Computed values

Experimentally, LiBF4 (P3121) has a formation enthalpy of -1838.4 kJ/mol (298 K). Calculations on lithium tetrafluoroborate (space group #63) with PET-MAD-S 1.6 (machine-learned potential) yield a formation enthalpy of -3.2 eV per atom. Calculations on BeZnS2 (space group #8) with SG4 (remark: doubtful: it includes the strain energy of another functional's geometry) yield a formation enthalpy of -0.9 eV per atom. Calculations on AuSnAs (space group P3m1) with LDA+SOC (remark: doubtful: it includes the strain energy of another functional's geometry) yield a formation enthalpy of -0.1 eV per atom. Calculations on NiCuGa2 (space group I-4m2) with HSE06 yield a formation enthalpy of -0.2 eV per atom. With rVV10, we obtain for Hf2PtSe3STe2 (space group #8) a formation enthalpy of -0.8 eV per atom. With vdW-DF2, we obtain for TiSTe (space group #12) a formation enthalpy of -1.1 eV per atom. Calculations on LiRu2Si (space group #225) with PBEsol yield a formation enthalpy of -0.3 eV per atom. Calculations on Ca3Al4Sn2 (space group P-62m) with r2SCAN+rVV10 yield a formation enthalpy of -0.4 eV per atom. Calculations on Y3ScO6 (space group #148) with MACE-MPA-0 (machine-learned potential) yield a formation enthalpy of -3.7 eV per atom. With PET-OMat-S+D3(BJ) (machine-learned potential), we obtain for ordered Cs0.5Na0.5CdAs (space group #164) (remark: doubtful: it relaxed to a cell whose proportions differ from the given one's by over 8%) a formation enthalpy of -0.4 eV per atom. Experimentally, Zr2Co (I4/mcm) has a formation enthalpy of -79.19 kJ/mol (298 K, direct synthesis calorimetry). Calculations on Zr2Co (space group #140) with r2SCAN+rVV10 yield a formation enthalpy of -0.2 eV per atom. In experiments on Rb2O (Fm-3m), the formation enthalpy is -339 kJ/mol (298 K). With HSE06, we obtain for rubidium oxide (space group #164) (remark: doubtful: it includes the strain energy of another functional's geometry) a formation enthalpy of -0.9 eV per atom. With LDA, we obtain for Sc2AsSe (space group R-3m) a formation enthalpy of -1.6 eV per atom. Calculations on In3Ga4SbAs6 (space group #8) with PBEsol yield a formation enthalpy of -0.2 eV per atom. Calculations on tetracalcium trialuminate (space group #217) with TM yield a formation enthalpy of -3.1 eV per atom. Calculations on Ba2SrO3 (space group #71) with mBEEF yield a formation enthalpy of -2.9 eV per atom.